DFT results

[PBEsol] AlAg2Sc2 (Cmmm), (110)-oriented surface, 8.4 Å thick: DOS within ~0.2 eV of EF = 1.012 states/eV per atom
[r²SCAN] NbZr3Si4C8 (Pm), P_C (site 1 of 8), 1 out of 16: substitution energy = 1.17 eV
[HISS] B1 UAs: total magnetic moment per atom = 1.41 Bohr magnetons per atom
[vdW-DF-cx] cotunnite HfO2 (Pnma), Ca_Hf, 1 out of 16 (remark: doubtful: it includes the strain energy of another functional's geometry): substitution energy = 5.96 eV
[HSE06] ordered MgSe0.25Te0.75 (R3m), Br_Se, 1 out of 4: computed E_LUMO − E_HOMO = 0.000 eV
[PBEsol] NbIrIn (P-62m): lowest zone-center optical phonon frequency (negative if imaginary) = 75.14 cm⁻¹
[r2SCAN+rVV10] alpha-As2Te3 (C2/m), Mo_As (6-fold site), 8.33% Mo substitution: computed max. energy gap near EF = 0.342 eV, computed E_LUMO − E_HOMO = 0.342 eV [experiment: undoped As2Te3 (alpha, monoclinic, C2/m): band gap 0.46 eV]
[PBEsol] Ni6Co2FeMn (P21/m): total magnetic moment per atom = 1.28 Bohr magnetons per atom
[r²SCAN] LiSc2NbN4 (Fmm2), neutral N vacancy (next to 2 Li, 2 Nb and 2 Sc), 32-atom cell: net magnetic moment of the simulation cell (spin only) = 1.023 Bohr magnetons, highest spin magnetic moment among all atomic sites = 0.038 Bohr magnetons
[EAM (force field)] AlNi4 (I4/m), (001)-oriented surface, 5.3 Å thick: γ_surf = 2.12 J m-2
[LDA] BiSb3Se4Te2 (Cm), nanosheet, 1L nanosheet: CBM depth below vacuum = 4.95 eV
[N12] Cu2Ag3La2 (C2/m), N_i^{0}, vs. pure elements, 28 atoms/cell (remark: doubtful: it includes the strain energy of another functional's geometry): E_form = -0.95 eV
[PBEsol] Heusler AlTiZr2, Y_Zr, 1 out of 16: DOS within ~0.4 eV of EF = 1.236 states/eV per atom, electron spin polarization in an energy window around EF = 6.78 %, net magnetic moment of the simulation cell (spin only) = 12.11 Bohr magnetons, highest spin magnetic moment among all atomic sites = 1.126 Bohr magnetons
[r2SCAN+rVV10] L12 Pd3V, (111)-oriented surface, 6.6 Å thick: DOS within ~0.2 eV of EF = 0.860 states/eV per atom, electron spin polarization in an energy window around EF = 56.34 %, highest spin magnetic moment among all atomic sites = 2.204 Bohr magnetons
[PBEsol] NiPd3Sb8 (R-3), Sb_i^{0}, vs. pure elements, 24 atoms/cell (remark: doubtful: the cell, or its vacuum, may be too small for this result): E_form = 2.67 eV
[r²SCAN] Nb3In (Pm-3n), Pb substituting for In, 1 in 8: DOS within ~0.4 eV of EF = 1.235 states/eV per atom
[HSE06] Ga2CuAuO4 (P-6m2), (11-20)-oriented surface, 4.5 Å thick: ionisation energy = 5.26 eV
[r2SCAN+D4] GaBAs2 (P3m1), V_As^{0} (next to 1 B and 3 Ga), 36-atom supercell (remark: doubtful: the moment doesn't fit the electron count, so bands are partly filled on this k-mesh): net magnetic moment of the simulation cell (spin only) = 0.750 Bohr magnetons, highest spin magnetic moment among all atomic sites = 0.317 Bohr magnetons
[HISS] RuCaBa2O6 (Fm-3m), (110)-oriented surface, 11.7 Å thick (remark: not the ground state): total magnetic moment per atom = 0.20 Bohr magnetons per atom
[BEEF-vdW] RhPoBr (C2/m), sheet, 3 layers: cleaving energy = 0.20 J m-2
[PBEsol] Cu2Pd9Cr (P4/mmm) (remark: not the ground state): DOS within ~0.4 eV of EF = 1.128 states/eV per atom, electron spin polarization in an energy window around EF = 20.68 %, highest spin magnetic moment among all atomic sites = 2.702 Bohr magnetons
[PBEsol+D3] Te2SeO7 (Pmn21), sheet, 2 layers: hole effective mass (harmonic mean over directions) = 1.323 m_0
[HSE06] Al4Ni2PtCo (P4mm), (110)-oriented surface, 6.1 Å thick (remark: doubtful): work function = 4.93 eV
[HSE06] CrMo2Nb3C6 (C2/m): heat of formation = 0.00 eV per atom
[r²SCAN] ordered Mg0.5Zn1.5SiO4 (C2), Mg_Zn^{0} (site 1 of 2), 28-atom supercell: mean radial displacement of the defect's first coordination shell (positive outward) = -0.006 Å, maximum host-atom displacement = 0.019 Å
[HSE06] CaSiN2 (I-42d), Ge_Si, 1 out of 16: substitution energy = 2.57 eV
[PBEsol+DMFT] Ca2Cu3O5 (Cmmm): largest long-lived d-shell local moment in the paramagnetic state = 0.342 Bohr magnetons, largest instantaneous d-shell magnetic moment = 0.906 Bohr magnetons, quasiparticle mass renormalisation = 3.134
[HSE06] Co2RhIr5Zr8 (Cm): DOS within ~0.4 eV of EF = 0.464 states/eV per atom
[r²SCAN] Ta4WRu (P4/mmm), (110) surface, 6.8 Å film: DOS within ~0.2 eV of EF = 1.009 states/eV per atom
[SOGGA] Ni3Pt5Co2 (C2/m), (100)-oriented surface, 16.3 Å thick: DOS within ~0.2 eV of EF = 1.337 states/eV per atom, electron spin polarization in an energy window around EF = -59.79 %, highest spin magnetic moment among all atomic sites = 2.005 Bohr magnetons
[BEEF-vdW] TiTa2Si3C6 (P3m1): DOS within ~0.4 eV of EF = 0.306 states/eV per atom
[r2SCAN+D3(BJ)+SOC] ordered Hf0.5Zr0.5NbN2 (P-6m2), V_N^{0} (next to 3 Nb and 3 Zr), 32-atom supercell: DOS within ~0.4 eV of EF = 0.368 states/eV per atom